ordered Cd<sub>0.5</sub>Zn<sub>0.5</sub>PbO<sub>2</sub> (space group Imm2) / HSEsol / calculated E<sub>g</sub>: 2.46 eV
CsO<sub>2</sub>Cl (space group Cmcm), +1.5% (100) biaxial strain / r2SCAN0 / calculated E<sub>g</sub>: 5.32 eV
PbCdF4 (space group P4/mmm) / M06-HF / calculated E<sub>g</sub>: 11.75 eV
NiPS3 (space group C2/m), +3% uniaxial strain along [100] / DFT (LDA) / calculated E<sub>g</sub>: 0.19 eV [observed: unstrained NiPS3 (C2/m): band gap = 1.6 eV]
double perovskite Sr<sub>2</sub>NiWO<sub>6</sub> (space group I4/m), +2% [001] uniaxial strain, lateral dimensions fixed / DFT (r2SCAN) / calculated E<sub>g</sub>: 2.22 eV [observed: unstrained Sr2NiWO6 (I4/m): band gap = 3.3 eV (powder, UV-vis diffuse reflectance)]
YSn3 (space group I4/mmm) / optB88-vdW / calculated E<sub>g</sub>: 0.00 eV
ordered Hg<sub>0.25</sub>Zn<sub>0.75</sub>S<sub>0.75</sub>Te<sub>0.25</sub> (space group P3m1) / HSEsol / calculated E<sub>g</sub>: 0.64 eV
Mn<sub>2</sub>Ir<sub>2</sub>Co<sub>2</sub>GaSi (space group P-4m2), +1.5% (001) biaxial strain / PBEsol+DMFT / calculated E<sub>g</sub>: 0.00 eV
In3AlP3Sb (space group Pm) / DFT (r2SCAN) / calculated E<sub>g</sub>: 0.23 eV
CuBiSeTe (space group R-3m) / B3LYP / calculated E<sub>g</sub>: 1.34 eV
PbRuO<sub>3</sub> (space group P2<sub>1</sub>/m) / hybrid DFT (HSE06) / calculated E<sub>g</sub>: 1.25 eV
ordered Ta<sub>0.5</sub>Nb<sub>0.5</sub>RuCo (space group Imm2) / r2SCAN+rVV10 / calculated E<sub>g</sub>: 0.00 eV
CoPd (space group Pmma), -3% (001) biaxial strain / PBEsol+DMFT / calculated E<sub>g</sub>: 0.00 eV [observed: unstrained Pd0.5Co0.5 (alloy): band gap = 0 eV (metallic, no gap)]
SrO2 (space group Pa-3) / HSE12s / calculated E<sub>g</sub>: 5.62 eV
ordered LuTa<sub>0.5</sub>Nb<sub>0.5</sub>O<sub>4</sub> (space group P-1) / hybrid DFT (HSE06) / calculated E<sub>g</sub>: 5.12 eV
SnPtS<sub>4</sub> (space group P3m1), -2% (0001) biaxial strain / GW (G₀W₀@PBEsol) / calculated E<sub>g</sub>: 1.38 eV
MnP-type PdGe (space group Pnma) / hybrid DFT (HSE06) / calculated E<sub>g</sub>: 0.00 eV
Mg2Al2Se5 (space group P-3m1), at 3 GPa / rev-vdW-DF2 / calculated E<sub>g</sub>: 1.38 eV
ordered ZnSe<sub>0.5</sub>Te<sub>0.5</sub> (space group Cm), using the Mn<sub>2</sub>SeTe cell parameters / DFT (r2SCAN) / calculated E<sub>g</sub>: 0.78 eV [observed: unstrained ZnSe0.5Te0.5 (alloy, F-43m): band gap = 2.3 eV]
CsLaCdSe<sub>3</sub> (space group Cmcm) / hybrid DFT (HSE06) / calculated E<sub>g</sub>: 3.05 eV
MoPd<sub>3</sub> (space group P6<sub>3</sub>/mmc) / vdW-DF-cx / calculated E<sub>g</sub>: 0.00 eV
Ga7AlTe2Se6 (space group P3m1), at 4 GPa / rev-vdW-DF2 / calculated E<sub>g</sub>: 0.36 eV
SrSbO<sub>3</sub> (space group C2/m) / hybrid DFT (HSE06) / calculated E<sub>g</sub>: 1.82 eV
LaAgSbF (space group P4/nmm) / hybrid DFT (HSE06) / calculated E<sub>g</sub>: 0.22 eV